rhombohedral manganese tribromide (space group R-3), magnetic moments reversed on every other (0001) plane
functional: DFT-HSE06
net magnetic moment μ: 0.00 μB/atom

tetragonal Pr2Fe2O3Se2 (space group I4/mmm)
functional: DFT-PBEsol
net magnetic moment μ: 1.19 μB/atom

MnPd2Sn (space group Fm-3m)
functional: DFT-HSE06
net magnetic moment μ: 1.14 μB/atom
measured: saturation moment per atom = 1.058 μB (saturation magnetisation)

tetragonal Fe2Pt2PdNi (space group P4mm)
functional: DFT-PBEsol
net magnetic moment μ: 1.24 μB/atom

YInRu2O7 (space group Imma)
functional: r²SCAN-L
remark: not the ground state
net magnetic moment μ: 0.15 μB/atom

cubic LiCu2F4 (space group Fd-3m)
functional: WC
net magnetic moment μ: 0.14 μB/atom

monoclinic VNi2Se6 (space group C2/m)
functional: DFT-HSE06
net magnetic moment μ: 0.17 μB/atom

InCrO2 (space group C2/m), -0.75% biaxial strain in the (010) plane
functional: DFT-r2SCAN
net magnetic moment μ: 0.00 μB/atom

tetragonal GdRhP (space group I4_1md)
functional: DFT-r2SCAN
net magnetic moment μ: 2.37 μB/atom

orthorhombic Fe3Pd (space group Immm)
functional: revTPSS
net magnetic moment μ: 2.15 μB/atom

trigonal BaNiO2 (space group P3_121), parallel spin alignment
functional: LDA+U
net magnetic moment μ: 0.50 μB/atom

V3Co2 (space group P4/mmm)
functional: EV93
net magnetic moment μ: 0.64 μB/atom

PdNi7 (space group P-6m2)
functional: DFT-r2SCAN
net magnetic moment μ: 0.69 μB/atom

monoclinic RhCuF6 (space group C2/m), C2/m site ordering, fraction of unlike pairs = 33%
functional: rVV10
net magnetic moment μ: 0.25 μB/atom

orthorhombic TaNb2Cr2N5 (space group Imm2), 10 GPa
functional: DFT-HSE06
net magnetic moment μ: 0.48 μB/atom

rhombohedral MnCr2SiSe6 (space group R3), biaxial ε∥ = +2%, (0001) plane
functional: DFT-r2SCAN
net magnetic moment μ: 1.10 μB/atom

orthorhombic Mn2Pd4SiGe (space group Amm2), spin-polarized, FM
functional: DFT-r2SCAN
net magnetic moment μ: 1.08 μB/atom

Mg3HfTi2Ag6 (space group Cmmm), +2% uniaxial strain along [100]
functional: DFT-r2SCAN
net magnetic moment μ: 0.26 μB/atom

cubic Ti3Sn (space group Pm-3m), lattice parameters set to Sc3Sn values
functional: r²SCAN+SOC
net magnetic moment μ: 1.26 μB/atom

rhombohedral InNiF6 (space group R-3), spin-polarized, FM
functional: DFT-r2SCAN
net magnetic moment μ: 0.12 μB/atom

orthorhombic AuCoCl3 (space group Cmc2_1)
functional: r²SCAN+D3(BJ)
net magnetic moment μ: 0.60 μB/atom

trigonal Fe5Sn (space group P-3m1)
functional: WC
net magnetic moment μ: 1.83 μB/atom

tetragonal MnRhPt6 (space group I4/mmm)
functional: DFT (LDA)
net magnetic moment μ: 0.00 μB/atom

Y2FeC (space group Immm), -1% biaxial strain in the (001) plane
functional: SOGGA
net magnetic moment μ: 0.18 μB/atom

monoclinic V2OH2F2 (space group C2/c), sheared by +1.2% between the [010] and [001] axes
functional: DFT-PBEsol
net magnetic moment μ: 0.57 μB/atom

rhombohedral Li2MgCoN2 (space group R3m)
functional: DFT-HSE06
remark: not the ground state
net magnetic moment μ: 0.50 μB/atom

monoclinic IrPtCo6Si4 (space group Pm), biaxial ε∥ = -0.5%, (001) plane
functional: DFT-PBEsol
net magnetic moment μ: 0.19 μB/atom

tetragonal MgSc2Co (space group P4/mmm)
functional: DFT-r2SCAN
net magnetic moment μ: 0.26 μB/atom

tetragonal CaLaFe4Pb4 (space group P4/mmm)
functional: vdW-DF2
net magnetic moment μ: 1.06 μB/atom

orthorhombic FePbGe (space group Pbcm)
functional: rSCAN
net magnetic moment μ: 0.82 μB/atom

tetragonal CaMnAsH (space group P4/nmm), 15 GPa
functional: DFT-HSE06
net magnetic moment μ: 0.61 μB/atom

MnC18N5H16O4 (space group P-1)
functional: rVV10
net magnetic moment μ: 0.09 μB/atom